trigonal PbSbAsO6 [No. 149], biaxially strained by -1.2% in the (0001) plane / PBE / theoretical E_g 2.10 eV
rhombohedral KBe2BO3F2 [No. 155], initialized in the C2 phase / revTPSS / theoretical E_g 6.58 eV; vs measured: optical gap 8.45 eV (UV absorption edge)
B2 MgLa, biaxially strained by -2% in the (001) plane / PBE+D3(BJ) / theoretical E_g 0.00 eV; vs measured: unstrained MgLa (Pm-3m): band gap 0 eV (a metal, no gap)
chalcopyrite silver indium diselenide, biaxially strained by -1% in the (001) plane / PBE / theoretical E_g 0.00 eV; vs measured: unstrained AgInSe2 (chalcopyrite, I-42d): band gap 1.24 eV (direct)
trigonal SnSi5C6 [No. 156] / PBE0@PBE / theoretical E_g 2.39 eV
cubic La2CoSnO6 (lanthanum cobalt tin oxide) [No. 225] / HSE06 / theoretical E_g 0.00 eV
antarcticite (CaH12O6Cl2) / HSE06 / theoretical E_g 6.68 eV
orthorhombic ordered Sn0.25Ge0.75Te [No. 65] / mBJ / theoretical E_g 0.00 eV
orthorhombic ordered Hf0.75Ti0.25C [No. 47], biaxially strained by -1% in the (001) plane / PBEsol / theoretical E_g 0.00 eV
hexagonal HgCd2S3 (mercury cadmium sulfide) [No. 186], in the HgZn2S3 lattice / PBE0@PBE / theoretical E_g 2.29 eV
Ge5SiN8 [R-3m], -2.4% uniaxial strain along [1-100] / rSCAN / theoretical E_g 2.48 eV
orthorhombic tetraindium triselenide [No. 58], biaxially strained by +2.4% in the (001) plane / HSE03 (remark: doubtful: the step to a band edge, which was taken from another method's bands, may not hold here) / theoretical E_g 0.35 eV; vs measured: unstrained In4Se3 (orthorhombic, Pnnm): band gap 0.64 eV (direct)
trigonal ordered AlP0.5Sb0.5 [No. 156] / HSE06 / theoretical E_g 0.92 eV
trigonal ordered MgS0.5Te0.5 [No. 156], biaxially strained by +2.4% in the (11-20) plane / PBEsol0 / theoretical E_g 2.61 eV
zinc-blende cadmium selenide / PBE0 / theoretical E_g 2.04 eV; vs measured: band gap 1.7 eV (sphalerite, 300 K, direct)
orthorhombic ordered W0.75Mo0.25O3 [No. 25], ε_[010] = +2.4%, uniaxial / HSE06@PBE / theoretical E_g 1.93 eV
cubic strontium chloride / LDA / theoretical E_g 4.85 eV; vs measured: band gap 7.5 eV
monoclinic Na6ZnSb2 (sodium zinc antimonide) [No. 12] / r²SCAN / theoretical E_g 0.00 eV
monoclinic hafnium orthosilicate [No. 5] / PBEsol / theoretical E_g 4.89 eV; vs measured: HfSiO4 (amorphous): band gap 6.0 eV
orthorhombic ordered Sc0.6Al0.4N [No. 71], [100], [001] shear strain component = +1.5% / LDA / theoretical E_g 0.41 eV
cadmium telluride / PW91 / theoretical E_g 0.57 eV; vs measured: band gap 1.5 eV (zinc blende)
trigonal Al8Te2Se3S3 [No. 156] / HSEsol / theoretical E_g 1.09 eV
Y2GaAlN4 [Imma], Imma order with 46% unlike pairs / PBEsol / theoretical E_g 0.73 eV
rhombohedral ZrSiC2 [No. 160] / WC / theoretical E_g 0.94 eV
AsSbSeTe2, atomically thin sheet / LDA / theoretical E_g 0.62 eV
BaCaTi2O6 [Amm2] / PBEsol / theoretical E_g 2.15 eV
rhombohedral ordered Ga0.25In0.75As [No. 160] / HSEsol / theoretical E_g 0.00 eV; vs measured: Ga0.25In0.75As (alloy, F-43m): band gap 0.57 eV (13 K, photoluminescence)
In7P6As [R3m], +1.6% biaxial strain in the (0001) plane, other dimensions held / PBEsol / theoretical E_g 0.16 eV
trigonal magnesium germanium nitride [No. 156] / rev-vdW-DF2 (remark: doubtful: the gap is so narrow that the bands may be crossed or inverted) / theoretical E_g 0.12 eV; vs measured: MgGeN2 (Pna21): band gap 4.28 eV (film, optical transmittance)
orthorhombic Cd2ZnF6 (cadmium zinc fluoride) [No. 71], pressurized to 6 GPa / LDA / theoretical E_g 3.00 eV
Rb2KInF6 [Fm-3m] / PBE0@PBE / theoretical E_g 8.30 eV
tetragonal ordered W0.5Mo0.5O3 [No. 129], (110) biaxial strain, ε_∥ = +1%, ε_⊥ = 0 / HSE06@PBE / theoretical E_g 1.39 eV